Calculated properties

Crystal	Symmetry	System	Functional	Remark	Result	experiment
CGe2Si5	No. 25	-	HISS	-	lowest optical phonon at the zone centre (negative if imaginary) 110.1 cm⁻¹	-
Pd2PtZr	No. 123	-	MACE-MPA-0 (machine-learned potential)	-	formation energy -0.9 eV per atom	-
AlCuW	No. 74	-	MACE-MPA-0 (machine-learned potential)	-	lowest optical phonon at the zone centre (negative if imaginary) 81.36 cm⁻¹	-
MoPZr	No. 189	-	HSE06	-	density of states within about 0.2 eV of the Fermi level 0.297 states/eV per atom	-
Y2ZnGa	Amm2	-	r2SCAN-L	doubtful: it includes the strain energy of another functional's geometry	formation energy -0.5 eV per atom	-
Na4Ni3Pd3	Cm	-	r2SCAN	doubtful	volume 19 Å³ per atom	-
AsCdISr	No. 166	-	rVV10	-	formation energy -1.1 eV per atom	-
Hg4S3Se	I4/mmm	-	vdW-DF-C09	-	formation energy -0.5 eV per atom	-
KRb3I4Br2Cl2	P1	-	r2SCAN	-	mean electronic relative permittivity 3.162; long-wavelength refractive index (mean over directions) 1.778	-
Ba3In2O6	No. 139	+1.5% shear strain between [110] and [001]	PBEsol	-	lowest optical phonon at the zone centre (negative if imaginary) 55.79 cm⁻¹	-
AgGaSeTe	No. 9	at 3 GPa	PBEsol	-	volume 26 Å³ per atom	-
GaSb	-	at 4.5 GPa	r2SCAN	-	mean lattice thermal conductivity at 300 K 42.03 W/(m K); mean lattice thermal conductivity at 300 K with a single isotope of each element 43.56 W/(m K)	GaSb (F-43m) at ambient pressure: thermal conductivity = 40 W/(m K) (300 K)
AlFe4Ge2V	No. 166	-	TASK	-	calculated band gap 0.4 eV	-
Cd3HgS3Se	No. 160	-	LDA	-	elastic constant C13 45.32 GPa; elastic constant C33 96.54 GPa; elastic constant C44 14.78 GPa; Poisson's ratio (Hill average) 0.374; longitudinal speed of sound in a polycrystal 3.817 km/s; transverse speed of sound in a polycrystal 1.714 km/s	-
SnCaF4	P4/mmm	-	PBEsol	-	volume 15 Å³ per atom	-
GaMg2Zr	No. 139	-	HSEsol	-	density of states within about 0.2 eV of the Fermi level 0.669 states/eV per atom; mean Fermi velocity 4.524 10⁵ m/s; elastic constant C11 99.14 GPa; elastic constant C12 102.7 GPa; elastic constant C13 34.23 GPa; elastic constant C33 108.5 GPa	-